Compound	Symmetry	System	experiment	Theory	Calculated band gap [eV]
monoclinic Rh₄As₄Se₃S	Cm, #8	-	-	LDA	0.00
trigonal ZnCdMgS₃	P3m1, #156	-3.6% biaxial strain parallel to (0001)	-	HSE06	2.63
MgAuIn	F-43m	-	-	MS2	0.00
tetragonal Pt₂HfSr	P4/mmm, #123	-	-	HSE06	0.00
hexagonal SrS	P6₃/mmc, #194	-	SrS (Fm-3m): band gap = 4.32 eV (an indirect gap, at an unstated temperature)	vdW-DF-cx	2.66
tetragonal TaIrO₄	I4₁md, #109	-	-	SCAN0	3.56
monoclinic SnAg₄Cu	C2/m, #12	-	-	HSEsol	0.00
RbC2N2I3	Pmmn	-	-	HSE06	4.15